{"compound": "trigonal CaSn(PO4)2", "space_group": "No. 147", "method": "DFT (r2SCAN)", "bulk modulus divided by modulus of rigidity": 2.13, "longitudinal sound velocity vL [km s⁻¹]": 4.96, "transverse acoustic velocity [km s⁻¹]": 2.66, "vm [km s⁻¹]": 2.97, "T_Debye [K]": 385, "κL,min [W/(m K)]": 1.1}
{"compound": "orthorhombic AgCrSnSe2S2", "space_group": "No. 44", "method": "DFT (r2SCAN)", "bulk modulus divided by modulus of rigidity": 2.61, "longitudinal sound velocity vL [km s⁻¹]": 4.46, "transverse acoustic velocity [km s⁻¹]": 2.25, "vm [km s⁻¹]": 2.52, "T_Debye [K]": 267, "κL,min [W/(m K)]": 0.63}
{"compound": "W2MnFe3", "space_group": "P63/mmc", "method": "DFT (r2SCAN)", "remark": "metallic, and in good metals electrons carry most of the heat", "bulk modulus divided by modulus of rigidity": 1.75, "longitudinal sound velocity vL [km s⁻¹]": 5.51, "transverse acoustic velocity [km s⁻¹]": 3.14, "vm [km s⁻¹]": 3.49, "T_Debye [K]": 447, "κL,min [W/(m K)]": 1.2}
{"compound": "α-Li3N", "method": "DFT (r2SCAN)", "bulk modulus divided by modulus of rigidity": 1.54, "longitudinal sound velocity vL [km s⁻¹]": 8.89, "transverse acoustic velocity [km s⁻¹]": 5.25, "vm [km s⁻¹]": 5.81, "T_Debye [K]": 781, "κL,min [W/(m K)]": 2.2, "lab value": "Debye temperature = 670 K (alpha, hexagonal, single crystal, calorimetric, heat-pulse relaxation calorimetry)"}
{"compound": "Zn3(AsO4)2·4H2O", "space_group": "P-1", "method": "DFT (r2SCAN)", "bulk modulus divided by modulus of rigidity": 2.11, "longitudinal sound velocity vL [km s⁻¹]": 4.82, "transverse acoustic velocity [km s⁻¹]": 2.60, "vm [km s⁻¹]": 2.90, "T_Debye [K]": 404, "κL,min [W/(m K)]": 1.2}
{"compound": "CuCrP2S6", "space_group": "P21/c", "method": "r2SCAN+rVV10", "bulk modulus divided by modulus of rigidity": 1.68, "longitudinal sound velocity vL [km s⁻¹]": 4.68, "transverse acoustic velocity [km s⁻¹]": 2.70, "vm [km s⁻¹]": 2.99, "T_Debye [K]": 330, "κL,min [W/(m K)]": 0.77}
{"compound": "BaRuZnGa2", "space_group": "P4/mmm", "method": "DFT (r2SCAN)", "remark": "metallic, and in good metals electrons carry most of the heat", "bulk modulus divided by modulus of rigidity": 1.93, "longitudinal sound velocity vL [km s⁻¹]": 4.53, "transverse acoustic velocity [km s⁻¹]": 2.50, "vm [km s⁻¹]": 2.79, "T_Debye [K]": 293, "κL,min [W/(m K)]": 0.66}
{"compound": "WCrP", "space_group": "Pnma", "method": "DFT (r2SCAN)", "remark": "metallic, and in good metals electrons carry most of the heat", "bulk modulus divided by modulus of rigidity": 2.36, "longitudinal sound velocity vL [km s⁻¹]": 5.78, "transverse acoustic velocity [km s⁻¹]": 3.01, "vm [km s⁻¹]": 3.37, "T_Debye [K]": 429, "κL,min [W/(m K)]": 1.2}
{"compound": "trigonal La2Cu4GaAl", "space_group": "No. 164", "method": "DFT (r2SCAN)", "remark": "metallic, and in good metals electrons carry most of the heat", "bulk modulus divided by modulus of rigidity": 4.23, "longitudinal sound velocity vL [km s⁻¹]": 3.96, "transverse acoustic velocity [km s⁻¹]": 1.68, "vm [km s⁻¹]": 1.90, "T_Debye [K]": 209, "κL,min [W/(m K)]": 0.56}
{"compound": "hexagonal Mg3NiIn3Ge2", "space_group": "No. 189", "method": "DFT (r2SCAN)", "remark": "metallic, and in good metals electrons carry most of the heat", "bulk modulus divided by modulus of rigidity": 2.28, "longitudinal sound velocity vL [km s⁻¹]": 4.29, "transverse acoustic velocity [km s⁻¹]": 2.25, "vm [km s⁻¹]": 2.52, "T_Debye [K]": 278, "κL,min [W/(m K)]": 0.67}
{"compound": "tetragonal Y5Cu2Sb", "space_group": "No. 140", "method": "DFT (r2SCAN)", "remark": "metallic, and in good metals electrons carry most of the heat", "bulk modulus divided by modulus of rigidity": 2.58, "longitudinal sound velocity vL [km s⁻¹]": 4.12, "transverse acoustic velocity [km s⁻¹]": 2.08, "vm [km s⁻¹]": 2.34, "T_Debye [K]": 237, "κL,min [W/(m K)]": 0.54}
{"compound": "rhombohedral Ba2Pd6ZnSi", "space_group": "No. 166", "method": "DFT (r2SCAN)", "remark": "metallic, and in good metals electrons carry most of the heat", "bulk modulus divided by modulus of rigidity": 3.47, "longitudinal sound velocity vL [km s⁻¹]": 3.93, "transverse acoustic velocity [km s⁻¹]": 1.79, "vm [km s⁻¹]": 2.02, "T_Debye [K]": 218, "κL,min [W/(m K)]": 0.55}